Calculations on WO$_3$ (tungsten oxide) (R-3c) with DD-r²SCANH yield a theoretical band gap of 2.06 eV. Measurements on WO3 (monoclinic, P21/c) find a band gap of 2.8 eV.
With HSE06+D3(BJ), we obtain for AsS (C2/c) (pressure: 4.5 GPa) a theoretical minimum vertical band gap of 1.999 eV.
Calculations on MnNi$_3$Se$_2$S$_2$ (Cmm2) with LDA yield an average DOS within approximately ±0.2 eV of the Fermi level of 0.540 states/eV per atom.
With r²SCAN, we obtain for MnFe$_8$Pd$_3$ intermetallic (Pmmm) a bulk modulus B$_0$ of 165 GPa.
Calculations on Rh$_2$ZnNiBi$_8$ intermetallic (I4/mmm) with PET-OMat-S (machine-learned potential) yield a modulus of rigidity (Hill average) of 15.49 GPa, a Young's modulus (Voigt–Reuss–Hill average) of 42.97 GPa, an elastic constant C$_{11}$ of 106.0 GPa, an elastic constant C$_{12}$ of 44.21 GPa, an elastic constant C$_{13}$ of 41.60 GPa and an elastic constant C$_{33}$ of 102.8 GPa.
With PET-MAD-S 1.6+D3(BJ) (machine-learned potential), we obtain for GeS$_2$ (P4$_2$/nmc) (pressure: 1 GPa) a volume per atom of 21.6 Å³/atom. As measured, GeS2 (I-42d) at ambient pressure has a volume of 22.88 Å³/atom (diffraction).
Calculations on In5GaAlSb7 (R3m) (on the lattice of In5GaAlAs7) with r²SCAN yield a mean nearest-neighbour distance of 2.766 Å and an average distance from the Sb site to its 6 nearest neighbors of 2.791 Å.
With PET-MAD-S 1.6 (machine-learned potential), we obtain for BaCaCdAs2 (Cmc21) a softest optical mode frequency at q = 0 (negative if unstable) of 57.44 cm-1.
With GGA-PBEsol, we obtain for LiMg$_2$AlSe$_4$ (lithium magnesium aluminum selenide) (I-4) a volume per atom of 24.4 Å³/atom.
Calculations on Hf$_7$NbC$_2$N$_2$ (Pmm2) with SCAN yield an average DOS within approximately ±0.4 eV of the Fermi level of 0.448 states/eV per atom.
With r²SCAN, we obtain for MgPb4S5 (R-3m) a unit cell dimension a of 4.100 Å, a unit-cell edge length c of 51.10 Å, a ρ of 6.786 g/cm³ and a mean nearest-neighbour distance of 2.889 Å.
Calculations on Ba$_4$N$_2$BrI (R-3m) with GGA-PBEsol yield a harmonic mean of the directional hole effective masses of 1.356 m_e.
Calculations on Au$_2$CdPbS$_3$Te (Cm) (in the unit cell of Ag$_2$CdPbS$_3$Te) with PET-OMat-S (machine-learned potential) (remark: doubtful: a control may not isolate what it is meant to, or may not be quite as described) yield a modulus of rigidity (Hill average) of 6.14 GPa and a Young's modulus (Voigt–Reuss–Hill average) of 17.12 GPa.
With MS1, we obtain for Ti$_2$N$_2$S (Cmc2$_1$) (+1% [001] uniaxial strain) a theoretical band gap of 1.67 eV.
Calculations on Cu$_2$Sn$_2$Te$_3$ (copper tin telluride) (P2$_1$/c) (pressure: 2 GPa) with r²SCAN yield an average DOS within approximately ±0.4 eV of the Fermi level of 0.274 states/eV per atom.
With r²SCAN-L, we obtain for TaRhCu4 (F-43m) a ΔE$_f$ of -0.12 eV per atom.